Simulation summary

compound  space group  system  method  remark  result  measured
BaLiTe$_{2}$  P4/nmm  -  r2SCAN+rVV10  -  smallest principal value of ħω_p 0.08 eV; principal plasma energy ratio ħω_p,mid/ħω_p,max 1; fraction of incident solar radiation absorbed by a flat surface 54 %; light transmittance τ$_{v}$ of a layer of thickness 10 nm under daylight illumination 90 %; plasmonic quality factor −ε$_{1}$/ε$_{2}$ at 633 nm 0.00; optical reflectance for 633 nm light 39 %  -
tetragonal Nb$_{3}$Si  -  -  DFT (r2SCAN)  -  V/N 17.0 Å3/atom  volume 16.95 Å³/atom (diffraction)
HgHf3Te6  R3m  -  r2SCAN+rVV10  -  magnetic moment per atom 0.00 Bohr magnetons per atom  -
ZnAg$_{2}$GeTe$_{4}$  Pc  -  AMSET without the carriers' screening of phonons (r2SCAN's bands fitted to HSE06's, with spin-orbit coupling)  -  relative contribution of polar optical phonons to electron scattering in the pure crystal at 300 K 84 %; best-to-worst-axis S²σ ratio at 300 K from AMSET, at the electron concentration that maximizes the best-axis S²σ 1.9; AMSET-calculated best-axis power factor (PF) at 300 K, maximized over electron concentration 15.8 μW/(cm K²); AMSET n-type conductivity at 300 K for n = 10¹⁹ cm⁻³ 271 S/cm; electron mobility at n = 10¹⁹ cm⁻³ and 300 K (AMSET) 169 cm²/Vs  -
ZnCuCsTe$_{2}$  I$\bar{4}$m2  -  hybrid DFT (HSE06)  -  V/N 30.6 Å3/atom  -
Au$_{3}$Nd$_{3}$As$_{4}$  I$\bar{4}$3d  (310) surface plane  DFT (r2SCAN)  perhaps lowered by a distortion  γ$_{surf}$ 0.88 J/m²  -
PtCuO$_{2}$  Pmna  -  r2SCAN+U  -  bulk elastic modulus 182 GPa  -
Cd$_{2}$Ge$_{3}$TeS$_{5}$  Cc  (111) surface plane  DFT (r2SCAN)  -  γ$_{surf}$ 0.22 J/m²  -
ordered CdTe$_{0.5}$Se$_{0.5}$  I$\bar{4}$2d  -  r2SCAN+rVV10  -  computed band gap E$_{g}$ 1.01 eV  -
ordered Hf$_{0.5}$Zr$_{0.5}$O$_{2}$  P$\bar{4}$m2  -  G0W0 from r2SCAN (with r2SCAN's spin-orbit coupling added)  -  computed E$_{g}$^dir (G0W0+SOC) 6.48 eV; smallest vertical gap minus band gap by single-shot GW including spin-orbit effects 0.08 eV  -
Au$_{2}$Ag$_{3}$K  P6/mmm  -  DFT (r2SCAN)  -  V/N 21.7 Å3/atom  -
Zr$_{2}$BiBa$_{4}$SbO$_{12}$  R3  -  hybrid DFT (HSE06)  -  computed E$_{g}$ (direct) 4.24 eV; computed energy gap including spin-orbit interaction 3.69 eV  -